First-principles data

Compound, Symmetry, System, Functional, Remark, Result, experiment
zinc-blende GaP, F-43m, -, PET-OMAD-S (machine-learned potential), -, "Vickers hardness predicted by an empirical model 6.793 GPa; speed of sound (longitudinal, polycrystalline) 5.769 km/s; shear sound speed (polycrystalline) 3.289 km/s; elastic-constant Debye temperature T_D 400.2 K", "Knoop hardness 8.24 GPa, longitudinal speed of sound 6.32 km/s (298 K), transverse speed of sound 3.75 km/s, Debye temperature 446 K (300 K)"
orthorhombic HfGeSi, No. 43, P = 1.5 GPa, PBE, -, DOS near E_F (about ±0.2 eV) 0.325 states/eV per atom, -
monoclinic Au5Ag, No. 10, -, EAM (force field), -, V/N 16.9 Å³/atom, -
rutile SnO2, -, -, PBE, -, formation enthalpy -1.44 eV per atom, "formation enthalpy -581 kJ/mol (cassiterite, 298 K)"
WReS4, -, sheet, PBEsol, doubtful: it includes the strain energy of another functional's geometry, formation enthalpy -0.62 eV per atom, -
Ti3VO8, P-4m2, +3% uniaxial strain along [001], PBEsol, "doubtful: the average over energy may be far from the value at the Fermi level itself, and can even change the other way", DOS near E_F (about ±0.4 eV) 0.237 states/eV per atom; spin polarisation near the Fermi level 90.55 %, -
tetragonal Ca2TiSnO6, No. 123, -, r2SCAN, -, ρ_calc 4.640 g/cm3; average nearest-neighbor distance 2.112 Å; lattice parameter along the a axis 5.570 Å; c 3.954 Å; mean bond length between the Ca site and its 12 nearest neighbours 2.789 Å, -
AgCuAl3, P3m1, -, SCAN, -, DOS near E_F (about ±0.2 eV) 0.258 states/eV per atom, -